Na2UO2(P2O7) (Pna21): theory against experiment

### Volume
| source | value | notes |
|---|---|---|
| r²SCAN | 13.42 Å³/atom | calculated |
| measured | 13.42 Å³/atom | diffraction |